At the MACE-MPA-0 (machine-learned potential) level, Mg3GeO in Imma (remark: doubtful) shows a bulk modulus of 80 GPa.

At the GFN1-xTB (tight binding) level, Bi4Te4SeS in P2/m (remark: doubtful: it relaxed to a cell whose proportions differ from the given one's by over 8%) shows a bulk modulus of 60 GPa.

At the PET-OMAD-S (machine-learned potential) level, Pb2Si3Ge5 in R3m shows a bulk modulus of 55 GPa.

According to DFT (PBEsol), Zr4PdAu in P4/mmm has a bulk modulus of 134 GPa.

According to PET-OMat-S (machine-learned potential), MnRuPtAl in F-43m has a bulk modulus of 201 GPa.

At the PET-OMAD-S (machine-learned potential) level, SrZnSi3 in I4mm shows a bulk modulus of 69 GPa.

At the SevenNet-0 (machine-learned potential) level, Co2B (dicobalt boride) in C2/m shows a bulk modulus of 261 GPa.

According to hybrid DFT (HSE06), CoAl2 in Fm-3m has a bulk modulus of 128 GPa.

At the DFT (PBEsol) level, MgZnSi2P4 in Cm shows a bulk modulus of 80 GPa.

According to N12, NaGeP in R3m has a bulk modulus of 42 GPa.

At the PET-OMat-S (machine-learned potential) level, NbWMo3 in Cmcm shows a bulk modulus of 246 GPa.

At the MACE-MPA-0 (machine-learned potential) level, YSc2In3TeS5 in Cm shows a bulk modulus of 12 GPa.

At the MACE-MPA-0 (machine-learned potential) level, Sr2Zr3O8 in C2/m shows a bulk modulus of 98 GPa.

According to DFT (PBEsol), GaSiIO6 in P312 has a bulk modulus of 219 GPa.

According to rVV10, VWSe3Te in P3m1 has a bulk modulus of 45 GPa.

At the DFT (r2SCAN) level, Sc3Ag2Zn in P4/mmm shows a bulk modulus of 86 GPa.

According to PET-OMat-S (machine-learned potential), FeCo2Ni5 in P2/m has a bulk modulus of 183 GPa.

According to PET-OMAD-S+D3(BJ) (machine-learned potential), Al3AsSb2 in I-4m2 has a bulk modulus of 60 GPa.

According to PET-OMat-S (machine-learned potential), Sc2PtPd in P4/mmm has a bulk modulus of 122 GPa.

At the DFT (PBEsol) level, In2AsSb in P-4m2 shows a bulk modulus of 48 GPa.

At the vdW-DF-cx level, Sr2SBr2 in R-3m shows a bulk modulus of 19 GPa.

According to PET-OMat-S (machine-learned potential), Ti5Ir in Cmmm has a bulk modulus of 131 GPa.

Experiment gives MgSe (Fm-3m) a bulk modulus of 62.8 GPa (powder, energy-dispersive X-ray diffraction under pressure). At the DFT (r2SCAN) level, zinc blende magnesium selenide in F-43m shows a bulk modulus of 50 GPa.

According to DFT (PBEsol), HfTa2Nb3C6 in P4mm has a bulk modulus of 315 GPa.